SevenNet-l3i5 (machine-learned potential) gives HgBH5 [C2/c] a lowest optical-branch frequency at the BZ center (negative for an imaginary mode) of -119.2 cm^-1. HSE06 gives alpha-TiAu (+2% equibiaxial strain in (001)) a density of states N(E) averaged over approximately E_F ± 0.2 eV of 0.412 states/eV per atom and a ⟨v_F⟩ of 5.559 10⁵ m/s. rev-vdW-DF2 predicts that NbWS2Se2 [Pm] has a cell volume per atom of 19.9 A^3/atom. r2SCAN predicts that Pt2Ge3 [P6_3/mmc] (lattice fixed to that of Pt2Si3) has a density of states N(E) averaged over approximately E_F ± 0.2 eV of 0.305 states/eV per atom. rVV10 gives C14H24Si2 [C2/m] a theoretical E_g (direct) of 4.437 eV. PBEsol predicts that Mg3ZnSe3Te [Pm] has a cell volume per atom of 26.8 A^3/atom. r2SCAN gives CrZr2NbN4 [I-4m2] (spins alternating (110) planes) (remark: doubtful: it includes the strain energy of another functional's geometry) an energy relative to the FM-initialized state of 216.9 meV per Cr atom. PBEsol gives Pt2SnGeSe2 [P2_1] (-3% equibiaxial strain in (001)) a cell volume per atom of 18.6 A^3/atom. PBEsol gives Hf3MoCo2Ge3 [Amm2] a θ_D from elastic constants of 379.3 K. LDA gives C26H8Br2F14N2O4 [P-1] (pressure: 1 GPa) a cell volume per atom of 10.0 A^3/atom. Experimentally, C26H8Br2F14N2O4 (P-1) at ambient pressure has a volume of 11.57 Å³/atom (100 K, diffraction). HSE06 gives CrInTe4 [P2/m] a cell volume per atom of 30.0 A^3/atom. LDA gives picotpaulite (Fe2TlS3) a density of states N(E) averaged over approximately E_F ± 0.4 eV of 0.584 states/eV per atom. PBEsol gives CsVCl3 [P63/mmc] (+1.5% biaxial strain in the (0001) plane) (remark: doubtful: the run may have ended in a false, metastable or unconverged electronic or spin state) a total magnetic moment per atom of 0.45 μB per atom. r2SCAN gives Pd7Hg [Fm-3m] a cell volume per atom of 15.6 A^3/atom. LDA gives gold [Fm-3m] (-1.5% equibiaxial strain in (111)) a cell volume per atom of 16.4 A^3/atom. Measurements on unstrained Au (Fm-3m) find a volume of 16.96 Å³/atom (diffraction). r2SCAN predicts that Cd2Sn5S7 [R3m] has a cell volume per atom of 31.5 A^3/atom. HISS gives TaCo4Si5 [P4/mmm] a cell volume per atom of 11.0 A^3/atom. TPSS predicts that YbPt5 [P6/mmm] (uniaxial [0001] strain of +2.4%) (remark: doubtful) has an energy relative to the unstrained structure of 9.993 meV per atom. PBEsol predicts that Heusler FeCo2In [Fm-3m] has a θ_D from elastic constants of 388.6 K. LDA predicts that Zr2Pt6B [Fm-3m] (remark: doubtful: it includes the strain energy of another functional's geometry) has an E_f of -0.77 eV per atom. BEEF-vdW gives CsKMoOF5 [Imm2] (+2% equibiaxial strain in (010)) a maximum local spin moment of 0.871 Bohr magnetons. PET-OMat-S (machine-learned potential) predicts that Mo6AlSi [P4/mmm] (remark: doubtful: the cell is unstable against strain in DFT) has a bulk modulus B of 215 GPa. PBEsol gives RuNi3Co3Al [R3m] an E_f of 0.01 eV per atom. MACE-MPA-0 (machine-learned potential) predicts that Ru2RhNiAl4 [P4mm] has a C44 of 109.6 GPa, a ν_H of 0.255, an aggregate compressional wave velocity V_P of 6.694 km s⁻¹, an isotropic aggregate V_S of 3.839 km s⁻¹ and a θ_D from elastic constants of 536.9 K.